First-principles data

[r²SCAN] trigonal Ga3NPAs [No. 156], at 15 GPa: volume = 15.9 Å³ per atom
[HSE12] rhombohedral Sn6GeSi3 [No. 160]: volume = 28.8 Å³ per atom
[optB88-vdW] monoclinic TeSe2 [No. 5], at 4 GPa: volume = 25.5 Å³ per atom
[PET-OMAD-S+D3(BJ) (machine-learned potential)] cubic LiZrRhPb [No. 216]: volume = 16.3 Å³ per atom
[MACE-MPA-0 (machine-learned potential)] tetragonal Sc2CoAg [No. 123], at 6 GPa: volume = 16.7 Å³ per atom
[r²SCAN] CaZn4O5 [I4/mmm]: volume = 10.6 Å³ per atom
[LDA] In2Ga5P3As4 [R3m]: volume = 22.6 Å³ per atom
[r²SCAN] tetragonal CoNi3 [No. 123]: volume = 10.5 Å³ per atom
[vdW-DF-C09] cubic Ba2ZrPbO6 [No. 225], +1% [111] uniaxial strain: volume = 15.4 Å³ per atom
[r²SCAN+D3(BJ)] AgGaP2Se6 [C2]: volume = 23.7 Å³ per atom [expt.: AgGaP2Se6 (P-31c): volume = 23.44 Å³/atom (diffraction)]
[GGA-PBEsol] triclinic Ag2Zn2AlGaSe6 [No. 1]: volume = 23.6 Å³ per atom
[vdW-DF2] trigonal SrRuTeO6 [No. 149], at 20 GPa: volume = 12.8 Å³ per atom
[HSE06+D3(BJ)] monoclinic Na2ThBrCl5 [No. 8]: volume = 28.2 Å³ per atom
[PET-OMAD-S+D3(BJ) (machine-learned potential)] monoclinic Ag2ZnGeS4 [No. 7]: volume = 20.2 Å³ per atom
[PET-OMat-S (machine-learned potential)] monoclinic Cs2WO2S2 [No. 15]: volume = 31.8 Å³ per atom
[GGA-PBEsol] tetragonal K2AlTlTe4 [No. 121]: volume = 32.6 Å³ per atom
[r²SCAN+D3(BJ)] tetragonal ZnGaAlS4 [No. 82]: volume = 20.5 Å³ per atom
[GGA-PBEsol] CaLa2SiN [P4/mmm]: volume = 23.3 Å³ per atom
[TPSS] orthorhombic RuRh3Al4 [No. 47]: volume = 13.3 Å³ per atom
[PET-OMat-S (machine-learned potential)] tetragonal Y4FeRuNi2 [No. 139], biaxial ε∥ = -2.25%, (110) plane: volume = 18.7 Å³ per atom
[GGA-PBEsol] monoclinic ScBiS2 [No. 15]: volume = 23.9 Å³ per atom
[GGA-PBEsol] orthorhombic HfAu4Si [No. 65]: volume = 17.4 Å³ per atom
[HSE] tetragonal SrPbSSe [No. 123]: volume = 28.6 Å³ per atom
[r²SCAN+SOC] trigonal Pb7Ge4Si [No. 156]: volume = 33.0 Å³ per atom